| Formula | Space group | Case | Functional | Remark | Result | expt. |
|---|---|---|---|---|---|---|
| HfSc₂B₆ | No. 191 | - | OFR2 | - | V/N 9.9 Å^3/atom | - |
| B₄CO₄ | No. 82 | at 5 GPa | PBEsol+D3 | - | calculated minimum direct band gap 5.644 eV | - |
| In₂Ga₂SeS₂Te | No. 8 | - | rVV10 | - | E_form -0.52 eV/atom | - |
| KLiIn₂Se₄ | No. 82 | - | HLE16 | - | calculated E_gap 2.19 eV | - |
| SrCaLi2HfSe5 | Cm | - | HSE | - | calculated E_gap 1.48 eV | - |
| Sn₂Pb₃Si₃ | No. 35 | - | r²SCAN | - | longest Si–neighbour distance in the first coordination sphere 2.719 Å | - |
| GaN | - | - | HSE | - | calculated E_gap 3.25 eV | band gap = 3.4 eV (wurtzite, optical) |
| Nb2AuC | R3m | - | GGA-PBEsol | - | bulk modulus B 210 GPa | - |
| Si₅C₄Ge | No. 82 | - | LDA | - | E_form 0.03 eV/atom | - |
| MnPtF₆ | No. 148 | uniaxial strain ε = +2% along [112̄0] | HSE | - | calculated E_gap 3.75 eV | - |
| SrCdO₂ | No. 123 | - | r²SCAN | - | V/N 15.1 Å^3/atom | - |
| TiNbAl | No. 194 | - | GGA-PBEsol | - | bulk resistivity at room temperature 27.0 uOhm cm | - |
| Al2AsSb | I-42d | - | LDA | - | directionally averaged hole effective mass (harmonic mean) 0.254 mₑ; G_H 36.96 GPa; Hill-averaged Young's modulus 93.12 GPa; C11 98.80 GPa; C12 47.31 GPa; C13 47.69 GPa | - |
| Tl₂CdZnF₆ | No. 225 | keeping the Cs₂CdZnF₆ lattice | r²SCAN | without LO-TO splitting | highest Γ-point phonon frequency 452 cm-1 | - |
| RbY₂TlSe₄ | No. 187 | - | PET-OMat-S (machine-learned potential) | - | frequency of the lowest Γ-point optical mode (negative values denote imaginary frequencies) 33.55 cm-1; lattice thermal conductivity at 300 K, averaged over x, y and z 1.238 W/(m·K); lattice thermal conductivity perpendicular to the c axis at 300 K 1.609 W/(m·K); c-axis lattice thermal conductivity at 300 K 0.495 W/(m·K); average κ_L at 300 K (isotopically pure) 1.246 W/(m·K) | - |
| BaSe3 | P-421m | +1.2% uniaxial strain along [100] | r²SCAN | - | c-axis lattice parameter 4.275 Å; crystallographic density D_x 5.342 g/cm^3; average nearest-neighbour interatomic distance 2.629 Å; shortest Se–X distance (X in the first shell) 2.382 Å; longest Se–neighbour distance in the first coordination sphere 2.382 Å; average transverse strain -0.406 % | unstrained BaSe3 (BaS3 type, P-421m): density = 5.52 g/cm³ (X-ray powder diffraction); unstrained BaSe3 (P-421m): a = 7.287, c = 4.252 Å (single crystal, single-crystal X-ray diffraction) |
| GaO | No. 139 | - | GGA-PBEsol | - | frequency of the lowest Γ-point optical mode (negative values denote imaginary frequencies) 177.7 cm-1 | - |
| Mg2Ge4Te3Se3 | Cm | - | GGA-PBEsol | - | crystallographic density D_x 5.558 g/cm^3; average nearest-neighbour interatomic distance 2.749 Å; lattice constant a 20.91 Å; unit cell dimension b 4.068 Å; c-axis lattice parameter 7.128 Å; angle between the a and c axes of the conventional cell 109.1 ° | - |
| Mg₄LaSi₃ | No. 123 | - | mBEEF | - | E_form -0.35 eV/atom | - |
| GaAl₂PSb₂ | No. 156 | - | GGA-PBEsol | - | E_form -0.20 eV/atom | - |
| Sr₂GaTaO₆ | No. 12 | keeping the Sr₂InTaO₆ lattice | HSE | - | calculated E_gap 5.43 eV | - |
| PdSnSe₄ | No. 12 | - | rVV10 | without LO-TO splitting | highest Γ-point phonon frequency 224 cm-1 | - |
| SrMgSe2 | R-3m | +0.5% biaxial strain in the (0001) plane | PET-OMat-S (machine-learned potential) | - | V/N 26.0 Å^3/atom | - |
| BaSrGa₄S₄Se₄ | No. 21 | at 4 GPa | r²SCAN | - | frequency of the lowest Γ-point optical mode (negative values denote imaginary frequencies) 31.71 cm-1 | - |